## intermetallic LaHfBi3 (Pbcm, orthorhombic)
r²SCAN+rVV10 results
closest Hf–Bi contact distance: 2.93 angstrom
nearest-neighbour spacing d(Bi–Bi): 3.25 angstrom
closest La–Bi contact distance: 3.39 angstrom

## MgHfF6 (magnesium hafnium fluoride) (R-3, rhombohedral)
r2SCAN meta-GGA results
basal-plane hole effective mass: 6.0 m_0
m_h* along c: 5.6 m_0

## C22H30CoN12O8 (P-1, triclinic)
HSE06 hybrid DFT results
calculated E_g: 4.2 eV

## Sn3SbTe2 (I4mm, tetragonal)
r²SCAN+rVV10 results
rigidity modulus: 21.1 GPa
Young's modulus of elasticity: 54.3 GPa
Poisson's coefficient ν: 0.28
density: 6.63 g/cm³
hydrostatic bulk modulus: 40.0 GPa
universal anisotropy index A^U: 3.5

## intermetallic La6CuAu (I4/mmm, tetragonal)
r2SCAN meta-GGA results
average La Bader charge: 0.50 e
average Cu Bader charge: -1.26 e
average Au Bader charge: -1.77 e

## C16H15NOS (P1)
r²SCAN+rVV10 results
V/N: 9 A^3/atom
measured: volume 9.47 Å³/atom (90 K, diffraction)

## Cs3Sr2CeO6 (cesium strontium cerium oxide) (C2/m, monoclinic)
r2SCAN meta-GGA results
V/N: 21 A^3/atom

## RbSrAs (rubidium strontium arsenide) (P4/nmm, tetragonal)
r²SCAN+rVV10 results
average Rb Bader charge: 0.73 e
average Sr Bader charge: 1.34 e
average As Bader charge: -2.07 e

## Ca3Al2Ge4 (calcium aluminum germanide) (C2/m, monoclinic)
r2SCAN meta-GGA results
bulk modulus B_0: 57 GPa

## Ce2SbBr2 (P-3m1, trigonal)
r²SCAN+rVV10 results
total DOS at the Fermi energy calculated with SOC: 0.97 per eV per atom

## intermetallic Hf2Co3Zn2 (C2/m, monoclinic)
r2SCAN meta-GGA results
magnetization: 0.36 T
electron spin polarisation at ε_F: 42 %

## La6PtP2S3 (C2/m, monoclinic)
r²SCAN+rVV10 results
mean La Bader volume: 22.4 Å³
mean Pt Bader volume: 33.7 Å³
mean P Bader volume: 31.4 Å³
mean S Bader volume: 29.1 Å³

## SrBi4S7 (Cm)
r²SCAN+rVV10 results
DOS effective mass m_d* of the conduction band: 0.58 m_0
effective density of states in the conduction band at 300 K: 1.1e+19 cm⁻³
energy separation to the next conduction band: 0.59 eV
hole eff. mass: 0.91 m_0
m_h* (DOS): 1.4 m_0
effective density of states in the valence band at 300 K: 4.1e+19 cm⁻³

## RbScP2S7 (C2, monoclinic)
r²SCAN+rVV10 results
rubidium 4p occupation number per atom: 6.0
mean energy of the filled rubidium 4p states measured from the valence band edge: -9.93 eV
scandium 3d occupation number per atom: 1.6
phosphorus 3p occupation number per atom: 2.8
sulfur 3p occupation number per atom: 4.6
mean energy of the filled sulfur 3p states measured from the valence band edge: -2.15 eV

## intermetallic Zn7Ga6 (R-3m, rhombohedral)
r2SCAN meta-GGA results
average Zn Bader charge: 0.00 e
average Ga Bader charge: 0.00 e

## intermetallic ScZrAl2 (Amm2, orthorhombic)
r2SCAN meta-GGA results
intraband plasma frequency: 3.70 eV
√⟨v_F²⟩: 3.85 ×10⁵ m/s
ρ·λ: 15.1 ×10⁻¹⁶ Ω m²
ω_p,min: 2.58 eV
largest intraband plasma frequency: 5.17 eV
ρλ product along the best axis: 8.14 ×10⁻¹⁶ Ω m²

## CaMgPdGe2 (calcium magnesium palladium germanide) (I-4m2, tetragonal)
r2SCAN meta-GGA results
unscreened intraband plasma energy: 4.41 eV
lowest principal unscreened plasma frequency: 4.09 eV
lowest plasmon frequency: 14.42 eV
total solar absorptance of an opaque surface: 48 %
T_vis of a 10 nm film: 33 %
spectral width of the indefinite-permittivity range: 0.00 eV

## Li3Y(BO3)2 (P21/c, monoclinic)
r2SCAN meta-GGA results
effective hole mass m_h parallel to [10−1]: 2.2 m_0
m_h* along b: 6.2 m_0
effective mass of holes at an angle of 10° to [101]: 9.2 m_0

## Ra2CuSi2O7 (P-421m, tetragonal)
r²SCAN+U results
convex hull distance ΔE_hull: 18 meV atom⁻¹
density: 5.90 g/cm³
SOC-corrected formation energy: -2.833 eV atom⁻¹

## C15H12F2N4O (P-1, triclinic)
r²SCAN+rVV10 results
average C Bader charge: 0.28 e
average H Bader charge: 0.15 e
average O Bader charge: -1.26 e
average N Bader charge: -0.82 e
average F Bader charge: -0.70 e

## Zr4IrSi (P4/mcc)
r2SCAN meta-GGA results
spectral width of the indefinite-permittivity range: 0.00 eV
mean interband ε″ (800–2500 nm): 44

## FeRh5Al6 (Immm)
r2SCAN meta-GGA results
electric field gradient V_zz at Fe: -0.95 ×10²¹ V/m²
asymmetry parameter of the electric field gradient at Fe: 0.18

## intermetallic Sr2CaAg9 (R-3m, rhombohedral)
r2SCAN meta-GGA results
Sr 4d partial density of states at the Fermi level per eV per Sr atom: 0.72
Ca 3d partial density of states at the Fermi level per eV per Ca atom: 0.31
Ag 4d partial density of states at the Fermi level per eV per Ag atom: 0.040

## Sb2TeI (R-3m, rhombohedral)
r²SCAN+rVV10 results
E_f: -0.2 eV atom⁻¹